DFT results

When alpha-NbO2 in I41/a is calculated with revPBE+D3 (remark: of the electrons alone, at long wavelengths), the index of refraction (n) is 3.54 and the birefringence Δn is 0.256.
We ran HSE06 hybrid DFT on cubic Li₂S and found that its lattice parameter a is 5.675 Å. Experiment gives it a = 5.708 Å (antifluorite).
When EuZn2P2 in P-3m1 is calculated with optB86b-vdW, the lattice parameter a is 4.056 Å and the unit cell dimension c is 6.792 Å. In experiments on it, a = 4.086, c = 7.006 Å (single crystal, 293 K, single-crystal XRD).
We ran G0W0@r2SCAN on TlTaS3 in Pnma (on the r2SCAN structure) and found that its theoretical minimum direct energy gap is 1.43 eV. Experiment gives it a band gap of 0.78 eV (chain structure of edge-sharing double octahedra, powder, optical measurement).
We ran DFT (PBE) on NaCl-type BaSe and found that its volume per atom is 37 Å³ per atom. Experiment gives BaSe (Fm-3m) a volume of 35.94 Å³/atom (diffraction).
We ran HSE06+D3 on Mg2Si in Fm-3m and found that its elastic stiffness coefficient c33 is 137 GPa, its elastic stiffness coefficient c44 is 55.3 GPa and its elastic stiffness coefficient c66 is 55.3 GPa. When Mg2Si (Fm-3m) is measured, the C44 is 46.4 GPa (single crystal, 298 K, adiabatic).
We ran r2SCAN meta-GGA on MoPt in Pmma and found that its volume per atom is 15 Å³ per atom.
When eulytine (Bi₄Si₃O₁₂) is calculated with r2SCAN+rVV10, the static relative permittivity is 16. Measurements on it find a static permittivity of 13.7 (eulytite, single crystal, 298 K).
We ran BLYP on wurtzite-derived BeSiN₂ and found that its B0 is 211 GPa.
We ran rev-vdW-DF2 on Mo2 S3 in P2₁/m, no. 11 and found that its lattice parameter a is 6.108 Å, its lattice parameter b is 3.189 Å, its unit cell dimension c is 8.616 Å and its β is 102.56 °.
We ran optB88-vdW on wurtzite MgTe and found that its volume per atom is 34 Å³ per atom. When it is measured, the volume is 32.42 Å³/atom (diffraction).
We ran r2SCANh on Na3VB6O13 in P212121 and found that its theoretical minimum direct energy gap is 4.87 eV.